Computed values

formula; space group; case; functional; volume per atom [Å³ per atom]; observed
hexagonal close-packed Ti; -; -; DFT (LDA); 16.1; volume 17.64 Å³/atom (diffraction)
monoclinic ordered Sc0.25Al0.75N; Cc; -; PET-OMAD-S (machine-learned potential); 11.3; -
monoclinic Al2Ga4P5Sb; Pm; -; DFT-PBEsol; 21.5; -
rhombohedral BaCr2Mo2O11; R-3m; -; PBE+U; 15.7; -
rhombohedral AlGaO3; R-3; -; MACE-MPA-0 (machine-learned potential); 9.4; -
trigonal MoSSe; P-3m1; -; PET-MAD-S 1.6+D3(BJ) (machine-learned potential); 19.2; -
monoclinic ordered Sn0.25Si0.75O2; C2/m; -1% biaxial strain in the (010) plane; DFT-PBE; 8.9; -
orthorhombic TaTi; Cmmm; -1.6% uniaxial strain along [100]; EAM (force field); 17.8; -
alpha-CTa2; P-3m1; -; DFT-PBE; 13.9; volume 13.77 Å³/atom (293 K, diffraction)
monoclinic Br8SbTa; P2/m; -; PET-OMat-S+D3(BJ) (machine-learned potential); 31.4; -
NiCuIn4; I422; -; PET-OMat-S (machine-learned potential); 19.3; -
tetragonal N2ScY; P4/mmm; -; DFT-PBEsol; 12.8; -